Compound & Symmetry & Case & Functional & Remark & Result & expt. \\
\hline
rhombohedral GeSi$_6$C$_7$ & R3m, no. 160 & same cell size and shape as SnSi$_6$C$_7$ & PBE & - & mean distance to the nearest neighbour 1.935 Å; mean distance from the Ge site to its 4 nearest neighbours 1.987 Å & - \\
monoclinic GeSi$_5$N$_8$ & Pm, no. 6 & +3% uniaxial deformation along [010], cell otherwise fixed & PET-MAD-S 1.6 (machine-learned potential) & without LO-TO splitting & top optical phonon 1003 cm⁻¹ & - \\
cubic Ag$_3$Mg & Pm$\bar{3}$m, no. 221 & same cell size and shape as MgPd$_3$ & EAM (force field) & - & bulk modulus 159 GPa & - \\
tetragonal Y$_6$GaC$_2$Pb & P4/mmm, no. 123 & - & r2SCAN & doubtful: it includes the strain energy of another functional's geometry & energy of formation -0.70 eV per atom & - \\
α-tin & Fd$\bar{3}$m, no. 227 & - & PBEsol & - & density of states within about 0.2 eV of the Fermi level 0.069 states/eV per atom & - \\
macedonite (PTO) & - & +1.6% isotropic strain within the (110) plane & GW (G0W0 from PBE) & - & calculated band gap 3.57 eV & - \\
orthorhombic Cd$_3$TeS$_2$ & Cmc2$_1$, no. 36 & +3.6% uniaxial deformation along [100], cell otherwise fixed & r2SCAN & - & mean distance to the nearest neighbour 2.631 Å; shortest distance from Te to its first shell of neighbours 2.852 Å; longest distance from Te to its first shell of neighbours 2.867 Å & - \\
hexagonal Ni$_4$GeSi & P$\bar{6}$m2, no. 187 & external pressure of 12 GPa & r2SCAN & - & density of states within about 0.2 eV of the Fermi level 0.541 states/eV per atom & - \\
orthorhombic Nb$_2$Se$_5$ & Pmmn, no. 59 & - & PBE & doubtful: it includes the strain energy of another functional's geometry & energy of formation -0.42 eV per atom & - \\
tetragonal VHfO$_4$ & I4$_1$md, no. 109 & - & PBE & - & bulk modulus 204 GPa & - \\
cubic perovskite SrNbO3 & Pm-3m & -1.5% uniaxial strain along [110], other dimensions held & PBE & without LO-TO splitting & top optical phonon 612 cm⁻¹ & - \\
CaF2-type nickel disilicide & - & [001], [110] shear strain component = +2.25% & LDA & - & density of states within about 0.2 eV of the Fermi level 0.291 states/eV per atom; mean Fermi velocity 6.470 10⁵ m/s; energy relative to the unstrained cell 1.605 meV/atom; shear stress 1.932 GPa & - \\
η2-CuAl & C2/m, no. 12 & - & r2SCAN & - & density of states within about 0.2 eV of the Fermi level 0.196 states/eV per atom & - \\
orthorhombic ZrTiGe & Cmcm, no. 63 & -2.4% isotropic strain within the (001) plane & r²SCAN+SOC & doubtful: it includes the strain energy of another functional's geometry & energy relative to the unstrained cell 32.22 meV/atom & - \\
cubic hafnium disulphide & Fm$\bar{3}$m, no. 225 & - & r2SCAN & - & volume 19.9 Å³ per atom & - \\
cubic thallium hexachlorostannate & Fm$\bar{3}$m, no. 225 & +1.6% (110) biaxial strain, out-of-plane dimension fixed & PET-MAD-S 1.6 (machine-learned potential) & - & energy relative to the unstrained cell 1.778 meV/atom; mean in-plane stress, positive in tension 0.604 GPa & - \\
trigonal B$_2$AlP$_2$As & P3m1, no. 156 & - & GW (G0W0 from PBE) & - & calculated band gap 1.34 eV & - \\
rhombohedral ZnCd$_4$S$_3$Se$_2$ & R3m, no. 160 & - & PBEsol & - & hole mass (harmonic mean over directions) 0.238 m_e & - \\
orthorhombic zirconium dioxide & Pca2$_1$, no. 29 & -1% isotropic strain within the (001) plane & PET-OMAD-S (machine-learned potential) & - & lowest optical phonon at the zone centre (negative if imaginary) 114.4 cm⁻¹ & - \\
trigonal Al$_2$Ga$_2$N$_3$As & P3m1, no. 156 & -2% [11$\bar{2}$0] uniaxial strain & PBE & - & lattice constant a 3.308 Å; lattice constant c 11.48 Å; density 4.789 g/cm³; mean distance to the nearest neighbour 2.007 Å; shortest distance from Ga to its first shell of neighbours 1.994 Å; longest distance from Ga to its first shell of neighbours 2.015 Å & - \\
ZnWO4 & P2/c & +2% biaxial strain in the (100) plane & PBEsol & - & calculated band gap 2.72 eV & - \\
rhombohedral Co$_3$RuSi$_4$ & R3, no. 146 & +0.75% isotropic strain within the (0001) plane & PBE & - & lattice constant a 6.430 Å; lattice constant c 7.825 Å; density 6.938 g/cm³; mean distance to the nearest neighbour 2.325 Å; shortest distance from Ru to its first shell of neighbours 2.372 Å; longest distance from Ru to its first shell of neighbours 2.824 Å & - \\
rhombohedral antimony & - & - & PBE & - & volume 31.8 Å³ per atom & volume 30.14 Å³/atom (diffraction) \\
trigonal ZnCd$_2$MgSe$_4$ & P3m1, no. 156 & - & MACE-MPA-0+D3(BJ) (machine-learned potential) & - & shear modulus (Hill average) 14.46 GPa; Young's modulus (Hill average) 39.43 GPa; elastic constant C11 68.61 GPa; elastic constant C12 41.26 GPa; elastic constant C13 32.18 GPa; elastic constant C33 86.08 GPa & - \\
orthorhombic SnPt$_2$Si & Pmn2$_1$, no. 31 & +1% isotropic strain within the (001) plane & PBE & - & calculated band gap 0.00 eV & - \\
cubic AgMgBaN & F$\bar{4}$3m, no. 216 & - & PET-OMat-S (machine-learned potential) & - & lowest optical phonon at the zone centre (negative if imaginary) -147.6 cm⁻¹ & - \\
4H-germanium carbide & P6$_3$mc, no. 186 & +2% (0001) biaxial strain, out-of-plane dimension fixed & GFN1-xTB (tight binding) & - & calculated smallest direct gap 2.600 eV & - \\
hexagonal boron nitride & - & external pressure of 0.5 GPa & rev-vdW-DF2 & - & mean electron mass 0.50 electron masses & - \\
monoclinic GeSi$_2$ & Cm, no. 8 & - & PBEsol & - & volume 20.9 Å³ per atom & - \\
hexagonal WC & P-6m2 & - & PBE+rVV10L & - & volume 10.5 Å³ per atom & volume 10.38 Å³/atom (300 K, diffraction) \\
α-gallium & - & - & PBE & - & density of states within about 0.2 eV of the Fermi level 0.227 states/eV per atom; mean Fermi velocity 7.569 10⁵ m/s & - \\
trigonal Ge$_2$SbAsTe$_5$ & P3m1, no. 156 & -1% isotropic strain within the (0001) plane & rev-vdW-DF2 & - & strain normal to the (0001) plane 1.072 % & - \\